Calculated properties

formula, space group, case, observed, theory, remark, calculated E_g^opt [eV]
K2CuNbS4, Fddd, r2SCAN+rVV10 optimized structure, -, "r2SCAN+rVV10 with independent particles and HSE06's gap, where absorption reaches 1 per μm", "by direct transitions alone, 0.27 eV above the indirect gap", 3.26
perovskite KTaO3, -, structure from r2SCAN relaxation, band gap = 3.5 eV (n-type), "r2SCAN with independent particles and HSE06's gap, where absorption reaches 1 per μm", "by direct transitions alone, 0.66 eV above the indirect gap", 4.24
ferroelectric Sn2P2S6, -, structure from r2SCAN relaxation, -, "G0W0 and the Bethe-Salpeter equation, for the lowest exciton, which may be dark or indirect", "estimated for the indirect exciton, with the direct one at 3.11 eV", 3.02
orthorhombic LaFeO3, -, geometry optimized at the r²SCAN+U level, -, "r2SCAN+U with independent particles and HSE06's gap, where absorption reaches 1 per μm", -, 3.75
sulvanite-type Cu3NbSe4, -, structure from r2SCAN relaxation, "band gap = 2.14 eV (powder, optical absorption)", "r2SCAN with independent particles and HSE06's gap, where absorption reaches 1 per μm", "by direct transitions alone, 0.59 eV above the indirect gap", 2.79
EuBiW2O9, Pnma, structure from r2SCAN relaxation, -, "r2SCAN with independent particles and HSE06's gap, where absorption reaches 1 per μm", -, 2.84
Bi2Hg3S2Cl8, C2/m, on the r2SCAN+rVV10 structure, band gap = 3.26 eV (optical measurement), "r2SCAN+rVV10 with independent particles and HSE06's gap, where absorption reaches 1 per μm", "by direct transitions alone, 0.08 eV above the indirect gap", 4.12
weissbergite (TlSbS2), -, r2SCAN+rVV10 optimized structure, "band gap = 1.56 eV (300 K, indirect, reflectivity)", "r2SCAN+rVV10 with independent particles and G0W0's gap, where absorption reaches 1 per μm", -, 2.35
wurtzite CdSe, P63mc, r2SCAN+rVV10 optimized structure, band gap = 1.74 eV (300 K), "G0W0 and the Wannier-Mott model, for the lowest exciton, which may be dark or indirect", with the binding by the Wannier–Mott model, 1.80
Cs2CdGe3S8, P212121, r2SCAN+rVV10 optimized structure, band gap = 3.38 eV (orthorhombic), "G0W0 and the Bethe-Salpeter equation, for the lowest exciton, which may be dark or indirect", -, 3.57
CsSbS2, P21/c, r2SCAN+rVV10 optimized structure, -, "G0W0 and the Bethe-Salpeter equation, for the lowest exciton, which may be dark or indirect", "estimated for the indirect exciton, with the direct one at 2.76 eV", 2.60
CsGdZnTe3, Cmcm, r2SCAN+rVV10 optimized structure, "band gap = 2.12 eV (orthorhombic, approximate)", "r2SCAN+rVV10 with independent particles and HSE06's gap, where absorption reaches 1 per μm", -, 2.31
marcasite-type RuSb2, Pnnm, on the r2SCAN structure, "band gap = 0.3 eV (powder, 300 K, thermal activation of conductivity)", "r2SCAN with independent particles and HSE06's gap, where absorption reaches 1 per μm", "by direct transitions alone, 0.58 eV above the indirect gap", 1.07
tetragonal CsAuBr3 perovskite, I4/mmm, r2SCAN+rVV10 optimized structure, band gap = 1.6 eV (optical measurement), "r2SCAN+rVV10 with independent particles and HSE06's gap, where absorption reaches 1 per μm", -, 0.78
ceria (CeO2), Fm-3m, on the r2SCAN structure, "band gap = 3.23 eV (fluorite, diffuse reflectance)", "r2SCAN with spin-orbit coupling, by independent particles and with the shift to HSE06's gap, where absorption reaches 1 per μm", "by direct transitions alone, 0.15 eV above the indirect gap", 3.60
chalcopyrite CuAlS2, -, structure from r2SCAN relaxation, band gap = 3.46 eV, "r2SCAN with independent particles and HSE06's gap, where absorption reaches 1 per μm", -, 3.35
alpha-InCl, -, r2SCAN+rVV10 optimized structure, -, "G0W0 and the Bethe-Salpeter equation, for the lowest exciton, which may be dark or indirect", -, 3.04
galena (PbS), Fm-3m, r2SCAN+rVV10 optimized structure, band gap = 0.4 eV (298 K), "r2SCAN+rVV10 with independent particles and G0W0's gap, where absorption reaches 1 per μm", -, 1.03
HgIn2Te4, I-42m, r2SCAN+rVV10 optimized structure, "band gap = 0.9 eV (defect stannite, single crystal, 300 K, direct, E perpendicular to c, electroreflectance)", "G0W0 and the Wannier-Mott model, for the lowest exciton, which may be dark or indirect", with the binding by the Wannier–Mott model, 1.33
CsLu7Se11, Cmce, r2SCAN+rVV10 optimized structure, -, "G0W0 and the Wannier-Mott model, for the lowest exciton, which may be dark or indirect", "estimated for the indirect exciton, with the direct one at 2.81 eV, and with the binding by the Wannier–Mott model", 2.70
stibnite Sb2S3, -, r2SCAN+rVV10 optimized structure, band gap = 1.7 eV (0 K), "G0W0 and the Wannier-Mott model, for the lowest exciton, which may be dark or indirect", "estimated for the indirect exciton, with the direct one at 2.01 eV, and with the binding by the Wannier–Mott model", 1.88
rock-salt PbTe, -, r2SCAN+rVV10 optimized structure, band gap = 0.31 eV (direct), "r2SCAN+rVV10 with independent particles and HSE06's gap, where absorption reaches 1 per μm", -, 1.37
ilmenite NaBiO3, R-3, structure from r2SCAN relaxation, band gap = 2.6 eV, "G0W0 and the Bethe-Salpeter equation, for the lowest exciton, which may be dark or indirect", "estimated for the indirect exciton, with the direct one at 2.74 eV", 2.58
CaAlSiN3, Cc, structure from r2SCAN relaxation, "CaAlSiN3 (orthorhombic, Cmc21): band gap = 4.91 eV", "G0W0 and the Bethe-Salpeter equation, for the lowest exciton, which may be dark or indirect", -, 5.18